Computed values

## CsGeH3 (P2_1/m, no. 11)
derived from G0W0 with the Bethe-Salpeter equation (from r2SCAN) results
calculated mismatch between the optical gap and 3.9 eV: 0.18 eV

## defect chalcopyrite CdAl2Te4
r2SCAN+rVV10 results
density: 4.97 g/cm³
energy above competing phases: -25 meV/atom
cohesive energy: 3.24 eV/atom
expt.: density 5.1 g/cm³ (defect chalcopyrite, structure assignment uncertain)

## anhydrous lithium hydroxide (LiOH) (P4/nmm, no. 129)
optB86b-vdW results
formation energy: -1.62 eV/atom
expt.: formation enthalpy -487.23 kJ/mol (298 K)

## SiH3F3·H2O (P2_1, no. 4)
r2SCAN+D4 results
volume: 10.3 Å³/atom

## epsilon-TiH2 (I4/mmm)
PBE results
bulk modulus: 141 GPa
expt.: bulk modulus 142 GPa (powder, synchrotron X-ray diffraction to 90 GPa)

## RuCu2H6 (Fm-3m)
r2SCAN results
volume: 6.8 Å³/atom

## Mn3PtN (P4/mmm, no. 123)
r2SCAN results
density: 9.56 g/cm³
energy above competing phases: 107 meV/atom
cohesive energy: 4.58 eV/atom
states at Fermi level: 0.29 per eV per atom

## LaMn6SiO12 (R-3, no. 148)
r2SCAN results
net magnetic moment: 0.05 μB/atom

## uranium diboride (UB2) (P6/mmm, no. 191)
r2SCAN results
formation energy: -0.60 eV/atom
expt.: formation enthalpy -39.3 kcal/mol (298 K)

## HgTcO4 (R-3, no. 148)
HSE06 results
calculated least direct gap: 3.84 eV

## ThCI (C2/m, no. 12)
r2SCAN results
net magnetic moment: 0.00 μB/atom

## RbFe2F7 (Pmc21)
r2SCAN+U results
lead of parallel spins over the best other order: -109.2 meV per magnetic atom

## EuMnO2 (P4/mmm, no. 123)
r2SCAN+U results
energy of the trivalent state above the divalent one: 0.75 eV per ion
shrinkage in volume from the divalent to the trivalent state: 4.9 %

## Te4Se5 (C2, no. 5)
r2SCAN+rVV10 results
volume: 29.9 Å³/atom

## CsLa2Br4Cl (I4/mcm, no. 140)
HSE06+D3 results
formation energy: -2.10 eV/atom

## trinickel silicide (Ni3Si) (I-4, no. 82)
r2SCAN results
volume: 10.9 Å³/atom

## PbB26O40 (C2, no. 5)
HSE06 results
calculated band gap: 4.61 eV

## In2ICl (Amm2)
r2SCAN results
volume: 34.2 Å³/atom

## AgRuO3 (R-3c, no. 167)
r2SCAN results
volume: 12.7 Å³/atom

## phosphoryl nitride (PON) (R32, no. 155)
PBE results
formation energy: -1.07 eV/atom
expt.: PON (alloy, I-42d): formation enthalpy -371.7 kJ/mol (298 K, high-temperature solution calorimetry in sodium molybdate melt)

## stannite CuZn2GaSe4
DD-r2SCANH with spin-orbit coupling results
calculated band gap: 1.89 eV

## CsNaBr2 (P4/mmm, no. 123)
r2SCAN+rVV10 results
density: 3.48 g/cm³
energy above competing phases: 96 meV/atom
cohesive energy: 3.05 eV/atom

## K2PtS2 (Immm, no. 71)
PBE results
volume: 25.0 Å³/atom
expt.: volume 23.82 Å³/atom (diffraction)

## Hf5NiSb2 (I4/mcm, no. 140)
r2SCAN results
net magnetic moment: 0.19 μB/atom

## Mn2TaVO6 (Pc, no. 7)
r2SCAN results
volume: 11.0 Å³/atom

## LuAuO2 (P6_3/mmc, no. 194)
r2SCAN results
electronic permittivity by r2SCAN: 5.51

## Nb3IrB4 (Pmmm)
PBE results
density: 9.66 g/cm³
energy above competing phases: 48 meV/atom
cohesive energy: 7.37 eV/atom
states at Fermi level: 0.53 per eV per atom

## BaThO3 (Pm-3m)
DD-r2SCANH with spin-orbit coupling results
calculated band gap: 5.13 eV

## Mn2CrI6 (P2_1/c, no. 14)
r2SCAN+U+rVV10 results
remark: the magnetic order is undecided
largest atomic moment: 4.61 μB
magnetisation: 0.00 T
lead of parallel spins over the best other order: -8 meV per magnetic atom

## NiCoO3 (R-3m), double counting: following, kelvin: 600
PBEsol+DMFT at 600 K results
magnetic ions' share of the states at the poorer edge of the gap by DMFT, taken as 0 if there is no gap or a wide band sets it: 0.0 %

## NaTlTc2O8 (I-4, no. 82)
HSE06 results
calculated band gap: 3.03 eV

## LiV4O4F (P21/m)
r2SCAN+U results
net magnetic moment: 0.00 μB/atom